tetragonal AlGaSb2 (space group #115), +2.4% biaxial strain in the (001) plane by PBE+D3 → mean atomic volume 30.7 A^3/atom
rock-salt LaP (space group Fm-3m), at 2 GPa by DFT-PBEsol → mean atomic volume 26.1 A^3/atom; vs expt.: LaP (Fm-3m) at ambient pressure: volume 27.34 Å³/atom (diffraction)
wurtzite beryllium monoxide by DFT-PBEsol → mean atomic volume 6.9 A^3/atom; vs expt.: volume 6.90 Å³/atom (diffraction)
trigonal ZnBeS2 (space group #156), +3% biaxial strain in the (0001) plane by PET-MAD-S 1.6 (machine-learned potential) → mean atomic volume 17.8 A^3/atom
cubic Ag4Br3Cl (space group #221) by GFN1-xTB (tight binding) → mean atomic volume 24.4 A^3/atom
cubic Nb3Sb (space group #223) by DFT-PBEsol → mean atomic volume 18.0 A^3/atom; vs expt.: volume 18.24 Å³/atom (diffraction)
trigonal ZnMgSSe (space group #156) by PET-OMat-S (machine-learned potential) → mean atomic volume 23.4 A^3/atom
RuCu (space group P-6m2) by optB88-vdW → mean atomic volume 13.4 A^3/atom
cubic AlMoWCu (space group #216) by DFT (r2SCAN) → mean atomic volume 14.6 A^3/atom
cubic Li8S3O (space group #221) by DFT-PBEsol → mean atomic volume 13.2 A^3/atom
rock-salt scandium monophosphide, at 4 GPa by DFT-PBE → mean atomic volume 18.1 A^3/atom; vs expt.: ScP (Fm-3m) at ambient pressure: volume 18.74 Å³/atom (diffraction)
rock-salt BaSe (space group Fm-3m), at 1 GPa by DFT-PBEsol → mean atomic volume 34.4 A^3/atom; vs expt.: BaSe (Fm-3m) at ambient pressure: volume 35.94 Å³/atom (diffraction)
magnesium aluminium oxide spinel by PET-OMat-S (machine-learned potential) → mean atomic volume 9.7 A^3/atom; vs expt.: volume 9.87 Å³/atom (diffraction)
TaVAl6 (space group Cmmm) by DFT-PBEsol → mean atomic volume 15.1 A^3/atom
cubic tripotassium bismuthide by MACE-MPA-0 (machine-learned potential) → mean atomic volume 40.1 A^3/atom; vs expt.: K3Bi (P63/mmc): volume 45.17 Å³/atom (diffraction)
zinc-blende ZnSe (space group #216) by DFT (LDA) → mean atomic volume 21.4 A^3/atom; vs expt.: volume 22.55 Å³/atom (diffraction)
chalcopyrite zinc tin diphosphide (space group #122) by DFT-PBEsol → mean atomic volume 22.3 A^3/atom
antifluorite Li2S (space group Fm-3m), at 15 GPa by PET-OMAD-S (machine-learned potential) → mean atomic volume 11.9 A^3/atom; vs expt.: Li2S (Fm-3m) at ambient pressure: volume 15.62 Å³/atom (diffraction)
LiBGeSe4 (space group I-4) by r2SCAN+D3(BJ) → mean atomic volume 22.1 A^3/atom
InAlN2 (space group R-3m) by DFT-PBEsol → mean atomic volume 10.4 A^3/atom
orthorhombic ruthenium diboride by DFT-PBEsol → mean atomic volume 8.8 A^3/atom; vs expt.: volume 8.97 Å³/atom (diffraction)
rhombohedral MoNbTaC2 (space group #160) by DFT-PBEsol → mean atomic volume 12.2 A^3/atom
hexagonal WZrSi2 (space group #187) by PET-OMat-S (machine-learned potential) → mean atomic volume 17.5 A^3/atom
zinc-blende GaAs (space group F-43m) by DFT-PBE → mean atomic volume 23.7 A^3/atom; vs expt.: volume 22.59 Å³/atom (diffraction)
trigonal AlGaP2 (space group #156) by DFT-PBEsol → mean atomic volume 20.3 A^3/atom
half-Heusler PtLuSb (space group #216) by SCAN → mean atomic volume 22.2 A^3/atom
β-carborundum, +0.8% uniaxial strain along [110] by PET-MAD-S 1.6 (machine-learned potential) → mean atomic volume 10.4 A^3/atom; vs expt.: unstrained SiC (F-43m): volume 10.35 Å³/atom (diffraction)
rhombohedral boron subphosphide (space group #166), +1.2% biaxial strain in the (0001) plane by DFT-PBEsol → mean atomic volume 8.8 A^3/atom
cubic CuPt7 (space group #225) by DFT-PBEsol → mean atomic volume 14.6 A^3/atom; vs expt.: volume 14.77 Å³/atom (diffraction)
rhombohedral potassium metaniobate by DFT-PBE → mean atomic volume 13.3 A^3/atom; vs expt.: KNbO3 (P4mm): volume 12.98 Å³/atom (diffraction)
L21 AlPd2Ti by EAM (force field) → mean atomic volume 16.6 A^3/atom
cubic NiTa3 (space group #221) by DFT-PBEsol → mean atomic volume 16.0 A^3/atom